formula & space group & case & functional & remark & result & experiment \\
\hline
CuSn₂GaO₄ & C2/m, #12 & - & DFT-HSE06 & - & unit-cell parameter a 11.91 Å; cell length b 3.239 Å; lattice parameter c 6.143 Å; crystal density 6.271 g cm⁻³; average distance from each atom to its closest neighbor 1.957 Å; lattice angle β of the conventional cell 103.8 deg & - \\
PbGaAlSe₄ & P4/nbm, #125 & lattice fixed to that of PbGaAlS₄ & DFT-PBEsol & - & lowest ω_opt(Γ) (< 0 if imaginary) 18.95 cm^-1 & - \\
Na₂Al₂Se₃S & P1, #1 & - & PET-OMat-S (machine-learned potential) & - & mean atomic volume 25.9 A^3/atom & - \\
FrRbAg₂Te₂ & P3̄m1, #164 & - & DFT-PBEsol & - & electron effective mass m* 0.06 m_0 & - \\
ordered ZnS₀.₆Te₀.₄ & C2, #5 & uniaxial [010] strain of +3% & DFT-r2SCAN & - & lowest ω_opt(Γ) (< 0 if imaginary) 75.86 cm^-1 & - \\
Ag₂HgSnS₄ & I4̄2m, #121 & - & MACE-MPA-0 (machine-learned potential) & - & second-order elastic constant C44 21.69 GPa; Poisson's ratio (Hill) 0.371; polycrystalline P-wave velocity 3.483 km/s; transverse sound velocity v_t of the polycrystalline aggregate 1.578 km/s; Debye temperature Θ_D from the average sound velocity 180.0 K & - \\
BaAlBO₃F₂ & P6₃/m, #176 & - & DFT (LDA) & - & calculated minimum vertical band gap 6.433 eV & BaAlBO3F2 (P-62c): optical gap 7.52 eV (UV absorption edge) \\
ScGe₂ & Cmcm, #63 & uniaxial [001] strain of +2.4% & DFT-r2SCAN & - & mean atomic volume 18.6 A^3/atom & - \\
Cs₂RbRhF₆ & R3̄, #148 & applied [112̄0]–[0001] shear of +0.75% & DFT-r2SCAN & doubtful: this method may have relaxed the cell to another structure than the given one & static relative permittivity 7.3 & - \\
LuSc₃O₆ & R3, #146 & - & DFT-r2SCAN & - & lowest ω_opt(Γ) (< 0 if imaginary) 158.1 cm^-1; direction-averaged optical dielectric constant 4.299; long-wavelength index of refraction (isotropic average) 2.073; optical birefringence (extraordinary minus ordinary) -0.069 & - \\
Mo₃GeSi₂ & P4/mmm, #123 & - & PET-MAD-S 1.6 (machine-learned potential) & - & bulk elastic modulus 196 GPa & - \\
Sc6YInO12 & R-3 & on the lattice of Sc6YGaO12 & DFT-HSE06 & - & calculated minimum vertical band gap 6.272 eV & - \\
Ba4Ca2HfO8 & I4/mmm & - & DFT-r2SCAN & - & ΔE_f -3.00 eV per atom & - \\
B2 TiRu & Pm-3m & +4.5% shear strain between [001] and [110] & DFT-r2SCAN & - & average distance from each atom to its closest neighbor 2.599 Å; smallest first-neighbour distance of titanium 2.599 Å; maximum distance from Ti to its first-shell neighbors 2.712 Å & - \\
AgPt2Cu & Pmmm & - & DFT-r2SCAN & - & transverse sound velocity v_t of the polycrystalline aggregate 1.597 km/s; Debye temperature Θ_D from the average sound velocity 218.7 K & - \\
Ta6Te3S & Amm2 & - & vdW-DF-cx & - & D(E) averaged from about 0.4 eV below to about 0.4 eV above E_F 0.555 states/eV per atom & - \\
SnHfSi₂O₈ & Cmm2, #35 & lattice fixed to that of SnGeSi₂O₈ & DFT-HSE06 & - & calculated band gap 5.32 eV & - \\
wulfenite (PbMoO₄) & I4₁/a, #88 & at 12 GPa & B3LYP & - & calculated band gap 3.64 eV & - \\
BeMgSn2As4 & I-42m & - & DFT-PBEsol & - & mean atomic volume 24.5 A^3/atom & - \\
Bi₂O₂Te & I4/mmm, #139 & - & DFT-r2SCAN & without LO-TO splitting & highest phonon wavenumber at q = 0 (without LO–TO splitting) 392 cm^-1 & - \\
NaLiCo₂O₄ & R3̄m, #166 & superlattice with a 1 + 1 repeat & DFT-PBEsol & - & mean atomic volume 8.6 A^3/atom & - \\
Hf₂Se₄I₃Br & P1, #1 & - & rVV10 & - & electron effective mass m* 0.60 m_0 & - \\
ilmenite-type ZnTiO₃ & - & +2.25% axial strain along [0001] at fixed cross-section & DFT (LDA) & - & calculated minimum vertical band gap 2.963 eV & unstrained ZnTiO3 (R-3): band gap 3.1 eV \\
Hg₄Zn₃Se₂Te₅ & R3m, #160 & ε_biax = +2.4% in the (112̄0) plane, all other strains zero & DFT-PBEsol & - & lowest ω_opt(Γ) (< 0 if imaginary) 16.04 cm^-1 & - \\
Sc2ZnAl & P4/mmm & +3% biaxial strain in the (110) plane & DFT-r2SCAN & - & mean atomic volume 19.8 A^3/atom & - \\
Ni₅Au & P4/mmm, #123 & - & HSE12s & doubtful: the cell isn't fully relaxed & calculated band gap 0.00 eV & - \\
HfTiBS & P3̄m1, #164 & - & DFT-HSE06 & doubtful: it includes the strain energy of another functional's geometry & ΔE_f -1.24 eV per atom & - \\
LiN₃ & R3̄m, #166 & - & r²SCAN+D4 & - & mean atomic volume 10.7 A^3/atom & - \\
NbN & Pm-3m & - & PBEsol+DMFT & - & largest long-lived d-shell local moment in the paramagnetic state 0.123 μ_B; largest instantaneous d-electron local moment 1.620 μ_B; mass enhancement m*/m 1.104 & - \\
PbZn₃TeS₃ & Pm, #6 & - & DFT (LDA) & - & ΔE_f -0.57 eV per atom & - \\
Mn₅Fe₃ & R32, #155 & - & SevenNet-l3i5 (machine-learned potential) & - & mean atomic volume 11.0 A^3/atom & - \\
C15 TaV₂ & Fd3̄m, #227 & - & HISS & - & D(E) averaged from about 0.2 eV below to about 0.2 eV above E_F 1.223 states/eV per atom & - \\